ZnCdHgO3 (space group P1)
functional: HSE06
cell volume per atom: 15.0 Å3/atom

Sc3Ge (space group Pm-3m)
functional: mBEEF
cell volume per atom: 20.4 Å3/atom

Pb2Sn2HgSe5 (space group Cm)
functional: HSE06
cell volume per atom: 28.6 Å3/atom

Ti4GePN2 (space group P-6m2)
functional: HISS
cell volume per atom: 12.1 Å3/atom

Ca2Fe4B4ON (space group Cmmm)
functional: HSE06
remark: doubtful
cell volume per atom: 11.2 Å3/atom

Al6PAs3Sb2 (space group P-4m2)
functional: TM
cell volume per atom: 24.2 Å3/atom

SnBr2I2 (space group C2/c)
functional: HSE06+D3(BJ)
cell volume per atom: 39.0 Å3/atom

silver gallium selenide (space group C2)
functional: r2SCAN0
cell volume per atom: 24.6 Å3/atom
experimental value: AgGaSe2 (I-42d): volume 24.42 Å³/atom (diffraction)